DFT results

PBEsol gives NbW2 in I4/mmm, no. 139 (biaxially strained by +0.8% in the (001) plane) a density of states within about 0.2 eV of the Fermi level of 0.420 states/eV per atom.
PBEsol predicts that In2AlN2As in P3m1, no. 156 has a density of states within about 0.2 eV of the Fermi level of 0.214 states/eV per atom.
PBEsol gives Cd3SSeTe in P3m1 a density of states within about 0.2 eV of the Fermi level of 0.210 states/eV per atom.
PBEsol predicts that Hf2Nb2CN3 in Pm, no. 6 (biaxially strained by +0.75% in the (001) plane) has a density of states within about 0.2 eV of the Fermi level of 0.316 states/eV per atom, an energy relative to the unstrained cell of 1.963 meV/atom and a mean in-plane stress, positive in tension of 3.925 GPa.
LDA predicts that cubic Laves phase SrRh2 has a density of states within about 0.2 eV of the Fermi level of 1.152 states/eV per atom.
PBEsol predicts that Fe2Ru3Ni3 in Pmmm (on the lattice of Fe2Co3Ni3) has a density of states within about 0.2 eV of the Fermi level of 1.154 states/eV per atom, a spin polarisation near the Fermi level of -2.35 % and a largest spin moment on one atom of 1.966 μB.
r2SCAN gives Ni2Pt2GeSi3 in Pm, no. 6 (+0.8% uniaxial deformation along [010]) (remark: doubtful: the k-mesh, or the interpolation on it, may be too coarse) a density of states within about 0.2 eV of the Fermi level of 0.270 states/eV per atom.
PBEsol gives InGaBAs3 in P3m1, no. 156 a density of states within about 0.2 eV of the Fermi level of 0.072 states/eV per atom.
PBEsol predicts that In2PbP2 in Cmcm, no. 63 (-0.8% uniaxial deformation along [100]) (remark: doubtful: the k-mesh, or the interpolation on it, may be too coarse) has a density of states within about 0.2 eV of the Fermi level of 0.289 states/eV per atom.
r2SCAN predicts that ZrTi3Si3Ge in Pm, no. 6 (biaxially strained by -2.4% in the (001) plane) has a density of states within about 0.2 eV of the Fermi level of 0.290 states/eV per atom, an energy relative to the unstrained cell of 16.63 meV/atom and a mean in-plane stress, positive in tension of -7.024 GPa.
LDA gives InGaP2 in R-3m, no. 166 a density of states within about 0.2 eV of the Fermi level of 0.517 states/eV per atom and a mean Fermi velocity of 7.414 10⁵ m/s.
PBE gives CaYAl8 in Cmmm, no. 65 (+1.2% uniaxial deformation along [010]) a density of states within about 0.2 eV of the Fermi level of 0.515 states/eV per atom, an energy relative to the unstrained cell of 0.434 meV/atom and a uniaxial stress, positive in tension of 0.748 GPa.
LDA gives a 2D sheet of zirconium monochloride a density of states within about 0.2 eV of the Fermi level of 0.250 states/eV per atom.
PBE+D3(BJ) predicts that HfZrVN3 in P3m1 (remark: doubtful) has a density of states within about 0.2 eV of the Fermi level of 0.509 states/eV per atom.
PBE gives IrCo3 in P-6m2, no. 187 (biaxially strained by +2% in the (0001) plane) a density of states within about 0.2 eV of the Fermi level of 1.262 states/eV per atom, a mean Fermi velocity of 2.586 10⁵ m/s, a spin polarisation near the Fermi level of -5.08 % and a largest spin moment on one atom of 1.755 μB.
LDA predicts that Hf2Nb3N5 in P-6m2 has a density of states within about 0.2 eV of the Fermi level of 0.344 states/eV per atom.
When Ni3Fe (Pm-3m) is measured, the ordered moment is 2.97 μB (for Fe, neutron diffraction). WC gives L12 Ni3Fe in Pm-3m, no. 221 a density of states within about 0.2 eV of the Fermi level of 0.704 states/eV per atom, a mean Fermi velocity of 3.124 10⁵ m/s, a spin polarisation near the Fermi level of -56.76 % and a largest spin moment on one atom of 2.901 μB.
LDA predicts that CsCl-type NbRu (same cell size and shape as HfRu) has a density of states within about 0.2 eV of the Fermi level of 1.646 states/eV per atom and a mean Fermi velocity of 3.110 10⁵ m/s.
revTPSS predicts that TlBi2 in P6/mmm, no. 191 has a density of states within about 0.2 eV of the Fermi level of 0.472 states/eV per atom and a mean Fermi velocity of 10.66 10⁵ m/s.
r2SCAN gives MoGeC2 in P3m1, no. 156 (+4.5% uniaxial deformation along [0001], cell otherwise fixed) a density of states within about 0.2 eV of the Fermi level of 0.436 states/eV per atom.
RPBE gives KLaIrO4 in I4mm (+1.5% biaxial strain in the (110) plane) a density of states within about 0.2 eV of the Fermi level of 0.535 states/eV per atom.
PBE+D3(BJ) predicts that CuSnO2 in P4mm, no. 99 (-1.5% uniaxial deformation along [100]) has a density of states within about 0.2 eV of the Fermi level of 0.421 states/eV per atom, a mean Fermi velocity of 3.462 10⁵ m/s and a uniaxial stress, positive in tension of -1.986 GPa.
PBE predicts that Sr2FeTaO6 in P4/mmm, no. 123 has a density of states within about 0.2 eV of the Fermi level of 0.246 states/eV per atom, a spin polarisation near the Fermi level of -44.93 % and a largest spin moment on one atom of 3.497 μB.
PBEsol gives Co4AlGe3 in R3, no. 146 a density of states within about 0.2 eV of the Fermi level of 0.722 states/eV per atom, a spin polarisation near the Fermi level of -47.94 % and a largest spin moment on one atom of 0.291 μB.